First-principles data

Within hybrid DFT (HSE06), Y$_3$IrCuNiAl$_3$ [No. 174] (remark: doubtful: it includes the strain energy of another functional's geometry) is found to have an energy of mixing from Y3IrNi2Al3 and Y3IrCu2Al3 in the P-62m structure of -1.936 meV/atom.
Pt$_2$CoPdNi$_4$Si$_4$ [No. 107] was studied in DFT (PBEsol), where its energy of formation equals -0.65 eV per atom.
Within MACE-MPA-0 (machine-learned potential), Pb substituting for Sr (10-fold site) in SrRuO3 [C2221] (1 in 8) is found to have a substitution energy of 4.00 eV.
Within optB86b-vdW, a (11-20)-oriented film of HfTe (~7 Å thick) is found to have an ionization potential of 3.88 eV.
Within DFT (PBEsol), a (100) film of Mn2Ga5 (about 9 Å thick, with In for the outermost Ga) is found to have a density of states within about 0.2 eV of the Fermi level of 0.449 states/eV per atom, a spin polarisation near the Fermi level of -25.76 % and a largest spin moment on one atom of 2.648 μB.
Neutral Va$_{\mathrm{Mg}}$ in MgAu$_6$ [No. 123] (Mg-rich case, periodic cell with 28 atoms) was studied in DFT (PBEsol), where its defect formation energy equals 2.07 eV.
The (0001) surface of Nb3Se4 [P63/m] (8.6 Å film) was studied in vdW-DF-C09, where its density of states within about 0.2 eV of the Fermi level equals 0.816 states/eV per atom.
Pd$_{\mathrm{Zr}}$ in ZrTe$_5$ (zirconium pentatelluride) [No. 63] (25% Pd doping) was studied in r²SCAN+rVV10, where its lattice constant a equals 4.022 Å, its lattice constant b equals 14.93 Å, its lattice constant c equals 13.34 Å, its mean distance from the doped site to its 8 nearest neighbours equals 3.015 Å and its change in volume per atom equals -1.560 %.
Within r²SCAN+rVV10, Sn$_{\mathrm{Ga}}$ in RuCoGaGe [No. 216] (1 of 8 replaced) (remark: doubtful) is found to have a substitution energy of 1.58 eV.
a (110)-oriented CdSn$_4$Te$_5$ surface [No. 79] (7.0 Å thick film) was studied in hybrid DFT (HSE06), where its calculated smallest direct gap equals 1.279 eV.
Within DFT (r2SCAN), ScAgTe$_2$ [No. 164] is found to have a bulk modulus of 56 GPa.
Within hybrid DFT (HSE06), huntite-type ErAl$_3$B$_4$O$_{12}$ (remark: doubtful) is found to have a calculated widest gap near the Fermi level of 5.715 eV and a calculated gap between filled and empty levels of 5.715 eV.
Within MS0, Ba$_3$Hf$_3$AsP$_5$ [No. 8] is found to have a density of states within about 0.4 eV of the Fermi level of 0.144 states/eV per atom.
When AgAlO2 (Pna21) is measured, the optical gap is 2.8 eV (give or take 0.1, at an unstated temperature, by diffuse reflectance, on a powder). AgAlO$_2$ (silver aluminate) [No. 194] was studied in hybrid DFT (HSE06), where its calculated widest gap near the Fermi level equals 2.891 eV and its calculated gap between filled and empty levels equals 2.891 eV.
Neutral Va$_{\mathrm{Se}}$ (6-fold site) in a sheet of In$_3$Se$_4$ (cell size N$_{atoms}$ = 28) was studied in rev-vdW-DF2, where its density of states within about 0.4 eV of the Fermi level equals 0.166 states/eV per atom.
Within DFT (PBEsol), a (010)-oriented La$_6$CO$_5$ surface [No. 12] (16.4 Å thick film) is found to have a surface energy of 1.15 J/m².
Within vdW-DF3-opt2, a (110)-oriented ScHfIrCu surface [No. 216] (9.1 Å thick film) is found to have a work function of 4.05 eV.
Within GAM, Se$_{\mathrm{P}}$ in BaInP [No. 62] (1 of 8 replaced) is found to have a density of states within about 0.4 eV of the Fermi level of 0.285 states/eV per atom.
a (10-10)-oriented LaRhGa surface [No. 189] (12.3 Å thick film) was studied in r²SCAN+SOC, where its density of states within about 0.2 eV of the Fermi level equals 0.719 states/eV per atom.
a (100)-oriented SnHgS$_2$ surface [No. 2] (3.7 Å thick film) was studied in hybrid DFT (HSE06) (remark: doubtful: it includes the strain energy of another functional's geometry), where its surface energy equals 0.16 J/m².
Within hybrid DFT (HSE06), Hg$_{\mathrm{Al}}$ (site 2 of 6) in YInAl$_6$N$_8$ [No. 6] (1 of 12 replaced) is found to have a net spin moment of the cell of 1 μB and a largest spin moment on one atom of 0.377 μB.
Within r²SCAN+rVV10+SOC, Ag substituting for Cu in Sc5Fe2Cu [Fmmm] (1 in 4) (remark: doubtful: it includes the strain energy of another functional's geometry) is found to have a substitution energy of -0.15 eV.
Within r²SCAN+D3(BJ), a neutral C interstitial in VAu [P4/nmm] (32-atom cell) is found to have a density of states within about 0.4 eV of the Fermi level of 0.652 states/eV per atom, a spin polarisation near the Fermi level of 13.43 %, a net spin moment of the cell of 14.6 μB and a largest spin moment on one atom of 0.910 μB.
Ta$_{\mathrm{Ir}}$ in A15 Nb$_3$Ir (1 of 8 replaced) was studied in DFT (PBEsol), where its substitution energy equals 1.70 eV.
Ca substituting for Ga in zinc-blende GaSb [F-43m] (1 in 16) was studied in DFT (PBEsol), where its calculated gap between filled and empty levels equals 0.000 eV.
A neutral F vacancy in KGeF2Cl [P21/m] (40-atom cell, from the pure elements) was studied in DFT (r2SCAN), where its defect formation energy equals 4.99 eV.
Ti$_2$Al$_3$ [No. 139] was studied in EAM (force field) (remark: doubtful: it relaxed to a cell whose proportions differ from the given one's by over 8%), where its shear modulus (Hill average) equals 47.70 GPa, its Young's modulus (Hill average) equals 125.4 GPa, its elastic constant C11 equals 159.9 GPa, its elastic constant C12 equals 70.00 GPa, its elastic constant C13 equals 103.1 GPa and its elastic constant C33 equals 148.3 GPa.
A neutral Na vacancy (next to 2 F and 5 O) in Na2SVO4F3 [P-1] (44-atom cell) was studied in HISS, where its calculated gap between filled and empty levels equals 0.914 eV, its net spin moment of the cell equals 7 μB and its largest spin moment on one atom equals 1.643 μB.
A neutral Ge vacancy (site 3 of 3) in Ti4Pt4Ge3Si [R3m] (36-atom cell) was studied in DFT (r2SCAN), where its mean outward shift of the defect site's first shell of neighbours equals 0.012 Å and its largest shift of a host atom equals 0.046 Å.
Within DFT (PBEsol), Hf3RhPd2Al3 [P-62m] (remark: without LO-TO splitting) is found to have a top optical phonon of 322 cm⁻¹.
Within DFT (r2SCAN), Sc$_{\mathrm{Hf}}$ in HfNiCuIn [No. 216] (1 of 8 replaced) is found to have a substitution energy of -0.29 eV.
Pb₃SSeTe [C2/m, #12] was studied in vdW-DF-cx (remark: doubtful: it includes the strain energy of another functional's geometry), where its energy of formation equals -0.52 eV per atom.